DFT results

We ran LDA (VWN) on Au5Cu (P4/mmm) and found that its density of states within about 0.2 eV of the Fermi energy is 0.276 states/eV per atom. When Au (Fm-3m) is calculated with r2SCAN meta-GGA, the cell length a is 4.124 Å, the theoretical density is 18.65 g cm⁻³, the mean nearest-neighbour distance is 2.916 Å, the shortest bond length from Au to its first coordination sphere is 2.916 Å and the distance from gold to the furthest atom in its first coordination sphere is 2.916 Å. In the lab, Au (Fm-3m) shows a = 4.078 Å (fcc, 298 K) and a density of 19.3 g/cm³ (fc cubic, 293 K).